Computed values

Sb1 Sr1 [Immm, #71]; LAK; density of states within about 0.2 eV of the Fermi energy 0.111 states/eV per atom
Hg1 Li2 S2 Se2 Si1 [Fmm2, #42]; r2SCAN meta-GGA; D_calc 4.326 g/cm3; nearest-neighbor distance averaged over all atoms 2.302 Å; lattice parameter a 7.901 Å; b 8.062 Å; unit-cell parameter c 11.20 Å; ⟨d⟩ from the Li site to its 4 NNs 2.470 Å
Hf1 N4 Ta1 Ti2 [I4/mmm, #139]; DFT (PBEsol); elastic stiffness constant C33 693.7 GPa; elastic stiffness constant C44 132.3 GPa; ν (Hill average) 0.255; polycrystalline P-wave velocity 7.269 km s⁻¹; transverse wave speed cT in a polycrystalline solid 4.171 km s⁻¹; Debye temperature (elastic) 636.3 K
Al2B2AsP3 [Pm]; r2SCAN meta-GGA (remark: doubtful); effective mass of electrons 0.32 m_e
N6 Nb1 Ta5 [Imm2, #44]; HSE06 hybrid DFT; calculated bandgap energy 0.00 eV
Ga2 Pt3 Zn1 [P4/mmm, #123]; DFT-LDA (remark: doubtful: it includes the strain energy of another functional's geometry); ΔHf -0.53 eV per atom
H1 La1 S2 [P21/m, #11], uniaxially strained by -3% along [100]; HISS (remark: without LO-TO splitting); highest phonon wavenumber at q = 0 (without LO–TO splitting) 2784 1/cm
Pt3 S2 Se2 Te2 [P3m1, #156]; DFT-LDA (remark: doubtful: it relaxed to a cell whose proportions differ from the given one's by over 8%); ΔHf -0.41 eV per atom
H1 Rh1 Te2 [Pmn21, #31]; mTASK; calculated bandgap energy 0.00 eV
Lu5YO9 [P31m]; DFT (PBEsol) (remark: without LO-TO splitting); highest phonon wavenumber at q = 0 (without LO–TO splitting) 583 1/cm
zinc blende GaN [F-43m, #216], at 3 GPa; DFT (PBEsol); VRH shear modulus G 107.4 GPa; Young's modulus (Voigt–Reuss–Hill average) 273.5 GPa; elastic stiffness constant C11 283.0 GPa; elastic stiffness constant C12 160.4 GPa; elastic stiffness constant C44 156.2 GPa [observed: GaN (F-43m): Young's modulus = 293 GPa (film, Berkovich nanoindentation), C12 = 149 GPa (film, 515 nm, 295 K, surface Brillouin scattering), C44 = 157.7 GPa (film, 515 nm, 295 K, surface Brillouin scattering); GaN (F-43m) at ambient pressure: C11 = 285 GPa (4.7 K, picosecond acoustics); GaN (P63mc) at ambient pressure: shear modulus = 118 GPa]
Hg3Zn2Te5 [Imm2]; DFT (PBEsol); ΔHf -0.24 eV per atom
Ti2ZnAl3 [Cmmm]; TPSS (remark: doubtful: it includes the strain energy of another functional's geometry); ΔHf -0.41 eV per atom
La1 Ni3 Zn2 [Cmmm, #65]; SG4; mean atomic volume 15.0 Å³/atom
Ba2 C2 Te1 [C2/m, #12]; WC; ΔHf -0.68 eV per atom
Cu1 Ga3 Y2 [Cm, #8]; WC; density of states within about 0.2 eV of the Fermi energy 0.638 states/eV per atom
As2 Ba1 Cr1 Ni1 [I-4m2, #119], biaxially strained by +3.6% in the (100) plane, cell otherwise fixed; DFT (PBEsol) (remark: without LO-TO splitting); highest phonon wavenumber at q = 0 (without LO–TO splitting) 283 1/cm
Cl8 Hf1 Th1 [I-4m2, #119]; PET-OMat-S (machine-learned potential); mean atomic volume 25.9 Å³/atom
In3GaAlSb5 [Imm2]; PET-OMAD-S (machine-learned potential); ΔHf -0.08 eV per atom
Heusler YCu2In; r2SCAN meta-GGA; mean atomic volume 17.9 Å³/atom [observed: volume = 17.98 Å³/atom (diffraction)]
CsZnSb [P63/mmc]; DFT-LDA; ΔHf -0.39 eV per atom
K4SeS5 [Cm]; TM; hole eff. mass (directional harmonic avg.) 2.163 m_e
Al2CS [P-4m2], at 3 GPa; GW (G0W0 from r²SCAN); calculated bandgap energy 1.43 eV
BaPtSn3 [I4mm]; optPBE-vdW; density of states within about 0.2 eV of the Fermi energy 0.362 states/eV per atom
Bi4 Sc7 Zr1 [I-42m, #121]; SOGGA; ΔHf -0.60 eV per atom
F6 In1 Ta1 [R-3, #148]; DFT (PBEsol); D_calc 3.348 g/cm3; nearest-neighbor distance averaged over all atoms 2.015 Å; lattice parameter a 6.594 Å; unit-cell parameter c 16.19 Å; ⟨d⟩ from the In site to its 6 NNs 2.757 Å
O1 Pb1 [P213, #198]; CHGNet 0.3.0 (machine-learned potential); mean atomic volume 20.6 Å³/atom [observed: O1 Pb1 (P4/nmm): volume = 19.88 Å³/atom (300 K, diffraction)]
Al1 Hf1 In1 Nb1 [P4mm, #99]; r2SCAN meta-GGA; D_calc 9.043 g/cm3; nearest-neighbor distance averaged over all atoms 2.894 Å; lattice parameter a 2.985 Å; unit-cell parameter c 8.513 Å; ⟨d⟩ from the Nb site to its 12 NNs 2.969 Å
Mg1 Y2 Zn1 [Fm-3m, #225]; optB86b-vdW; mean atomic volume 24.3 Å³/atom
Cs1 F5 Sr2 [I4/mmm, #139]; HISS; calculated minimum direct energy gap 8.978 eV
P2 Re1 V1 [P-3m1, #164]; PET-OMat-S (machine-learned potential); VRH shear modulus G 112.4 GPa; Young's modulus (Voigt–Reuss–Hill average) 277.1 GPa; elastic stiffness constant C11 237.4 GPa; elastic stiffness constant C12 81.83 GPa; elastic stiffness constant C13 170.6 GPa; elastic stiffness constant C33 361.6 GPa
Ir1 Pt1 Ru1 V1 [Pmmm, #47], same cell size and shape as VFeIrPt; DFT (PBEsol); nearest-neighbor distance averaged over all atoms 2.633 Å; ⟨d⟩ from the Ru site to its 12 NNs 2.654 Å